Calculations on LuIrSi3 (I4mm) with DFT (PBEsol) yield a volume of 16.4 Å³ per atom.
Calculations on SrZn3O4 (strontium zinc oxide) (Pm-3m) with rigid-ion Morse (force field) yield a volume of 11.7 Å³ per atom.
Calculations on hexagonal vanadium disilicide (+1% biaxial strain in the (11-20) plane) with r2SCAN meta-GGA yield a volume of 12.7 Å³ per atom. Measurements on unstrained VSi2 (P6422) find a volume of 12.82 Å³/atom (diffraction).
With r2SCAN meta-GGA, we obtain for SrPdIn intermetallic (P-6m2) a volume of 27.5 Å³ per atom.
With MACE-MPA-0 (machine-learned potential), we obtain for AgMgSbO4 (I-4) a volume of 17.9 Å³ per atom.
Calculations on CsTlCu2Br3Cl (P1) (+2.4% biaxial strain in the (001) plane) with PET-MAD-S 1.6+D3(BJ) (machine-learned potential) yield a volume of 32.9 Å³ per atom.
Calculations on Mg4Bi2O (magnesium bismuth oxide) (I4/mmm) with MS-PBEl yield a volume of 20.7 Å³ per atom.
Calculations on AgCu3In2 (P3m1) with PET-OMat-S (machine-learned potential) yield a volume of 17.4 Å³ per atom.